Task: estimate the DFT-PBEsol result for MgGeN2 [P3m1, no. 156] (+3% (0001) biaxial strain).
Answer: unit cell dimension a 3.305 angstrom, lattice parameter c 5.289 angstrom, theoretical density 4.146 g cm⁻³, average nearest-neighbor distance ⟨dNN⟩ 1.898 angstrom, shortest Mg–neighbor distance in the first coordination shell 2.020 angstrom and maximum first-shell Mg–neighbour separation r_max 2.151 angstrom
Measurements on unstrained MgGeN2 (Pna21) find a density of 4.41 g/cm³ (X-ray density, X-ray powder diffraction).

Task: estimate the rSCAN result for wurtzite CdSe [P63mc, no. 186] (under 4 GPa pressure).
Answer: V/N 27 Å³ per atom
Experimentally, CdSe (P63mc) at ambient pressure has a volume of 28.05 Å³/atom (diffraction).